Calculated properties

DFT-r2SCAN run on triclinic Al2 Ca1 Mg2 Se6 [P1] (remark: doubtful: the cell and its end members may not have kept one structure) finished: energy of mixing from Mg3Al2Se6 and Ca3Al2Se6 in the R3 structure = 18.57 meV/atom
DFT-PBEsol run on rhombohedral S1 Se4 Zn5 [R3m], -1.2% biaxial strain in the (11-20) plane (remark: doubtful) finished: mean electronic relative permittivity = 7.136, long-wavelength refractive index (mean over directions) = 2.671
MACE-MPA-0 (machine-learned potential) run on tetragonal K1 Pb2 Rb1 Sb2 [P4mm] finished: lowest optical phonon at the zone centre (negative if imaginary) = 30.17 cm⁻¹
HSE06+D3(BJ) run on monoclinic Se1 Te1 W1 [C2/m], -1% biaxial strain in the (100) plane finished: density of states within about 0.2 eV of the Fermi level = 0.175 states/eV per atom, energy relative to the unstrained cell = 2.916 meV/atom, mean in-plane stress, positive in tension = -2.179 GPa
MACE-MPA-0 (machine-learned potential) run on monoclinic C1 Ge3 Si6 [Cm] finished: lowest optical phonon at the zone centre (negative if imaginary) = 97.06 cm⁻¹
DFT-PBEsol run on tetragonal Ba1 Ge2 Pt1 Sn1 [I4mm] finished: lowest optical phonon at the zone centre (negative if imaginary) = 73.59 cm⁻¹, resistivity from phonons at 300 K (in the basal plane) = 15.18 μΩ cm, resistivity from phonons at 300 K (along c) = 26.45 μΩ cm, electron-phonon coupling constant λ = 0.376, electrons' mean free path at 300 K = 9.992 nm
DFT-r2SCAN run on Sr2Si3Al5 [P-4m2] finished: phonon-limited resistivity at 300 K = 24.9 μΩ cm
WC run on tetragonal Al4 As2 N1 P1 [P-4m2], on the lattice of Ga4NPAs2 finished: calculated band gap = 0.58 eV
vdW-DF3-opt1 run on tetragonal Ag1 Pt1 W1 [P4/nmm] finished: formation energy = -0.13 eV/atom
EV93 run on cubic Hf3 Rh4 Sb4 Ti1 [P-43m] finished: calculated band gap = 1.03 eV
SevenNet-0 (machine-learned potential) run on trigonal C2 Hf3 P1 [P-3m1] (remark: without LO-TO splitting) finished: highest zone-center phonon frequency = 551 cm-1
DFT-HSE06 run on hexagonal B4 Ti1 V1 [P6/mmm], 1 + 1 superlattice finished: calculated band gap = 0.00 eV
PET-OMAD-S (machine-learned potential) run on trigonal Pb1 S1 Se1 Zn1 [P3m1] (remark: without LO-TO splitting) finished: highest zone-center phonon frequency = 314 cm-1
DFT-PBEsol run on NaAgAsCl6 [C2] (remark: doubtful: the average over energy may be far from the value at the Fermi level itself, and can even change the other way) finished: density of states within about 0.2 eV of the Fermi level = 0.559 states/eV per atom
PET-OMAD-S (machine-learned potential) run on cubic ReO3 finished: lowest optical phonon at the zone centre (negative if imaginary) = 356.8 cm⁻¹
DFT (LDA) run on orthorhombic Cr7 V3 W2 [Immm] (remark: doubtful: it includes the strain energy of another functional's geometry) finished: formation energy = -0.03 eV/atom
DFT-PBEsol run on tetragonal Au2 Rh1 Sc3 [P4/mmm] finished: lowest optical phonon at the zone centre (negative if imaginary) = 53.23 cm⁻¹, resistivity from phonons at 300 K (in the basal plane) = 18.93 μΩ cm, resistivity from phonons at 300 K (along c) = 29.32 μΩ cm, electron-phonon coupling constant λ = 0.492, electrons' mean free path at 300 K = 5.093 nm
DFT-r2SCAN run on Ba3La4O9 [R3] finished: static dielectric constant = 28.9
DFT-PBEsol run on monoclinic Ge2 S1 Te1 [Cm], +0.5% biaxial strain in the (100) plane finished: energy relative to the unstrained cell = 0.348 meV/atom, mean in-plane stress, positive in tension = 0.495 GPa
DFT-PBEsol run on RhPtZnSn [Pmmm] finished: bulk modulus = 187 GPa
PET-OMat-S (machine-learned potential) run on orthorhombic Mg3 Se4 Zn1 [Amm2] finished: lowest optical phonon at the zone centre (negative if imaginary) = 51.04 cm⁻¹
DFT (LDA) run on AlInSe2 [Cm] (remark: doubtful: it includes the strain energy of another functional's geometry) finished: formation energy = -0.61 eV/atom
DFT-r2SCAN run on trigonal Ca2 Mg1 S3 [P-3m1] finished: lattice constant a = 3.913 Å, lattice constant c = 9.589 Å, density = 2.621 g/cm³, mean distance to the nearest neighbour = 2.744 Å
PET-OMAD-S (machine-learned potential) run on rhombohedral Al3 B2 P3 Sb2 [R3m] finished: bulk modulus = 82 GPa
DFT-PBEsol run on tetragonal Pt4 Sc1 Y3 [P4/mmm] finished: phonon-limited resistivity at 300 K = 15.0 μΩ cm
DD-RSH-CAM run on cubic BAs, +1.6% uniaxial strain along [110] finished: calculated band gap = 1.66 eV; vs lab value: unstrained BAs (cubic, F-43m): band gap 1.81 eV
DFT-HSE06 run on hexagonal As1 N2 Si1 Ti4 [P-6m2] finished: elastic constant C33 = 379.5 GPa, elastic constant C44 = 160.2 GPa, Poisson's ratio (Hill average) = 0.272, longitudinal speed of sound in a polycrystal = 7.930 km/s, transverse speed of sound in a polycrystal = 4.436 km/s, elastic Debye temperature = 635.4 K
DFT-PBEsol run on CoPdGe4 [R-3m], -2% biaxial strain in the (0001) plane (remark: doubtful) finished: energy relative to the unstrained cell = 4.052 meV/atom
HSE06+D3 run on trigonal Hf1 Pt1 S4 [P-3m1], -1% biaxial strain in the (0001) plane finished: calculated smallest direct gap = 2.253 eV, energy relative to the unstrained cell = 2.787 meV/atom, mean in-plane stress, positive in tension = -2.122 GPa
SevenNet-l3i5 (machine-learned potential) run on tetragonal Ag1 Cd1 Cu1 Si1 Te4 [I-4], +1% biaxial strain in the (110) plane finished: volume = 30.8 Å³/atom
r2SCAN+D3(BJ) run on monoclinic I3 Nb1 O1 [C2/m] finished: formation energy = -1.41 eV/atom
BEEF-vdW run on hexagonal MoTe2, -1% biaxial strain in the (0001) plane finished: volume = 26.5 Å³/atom; vs lab value: unstrained MoTe2 (P63/mmc): volume 24.96 Å³/atom (diffraction)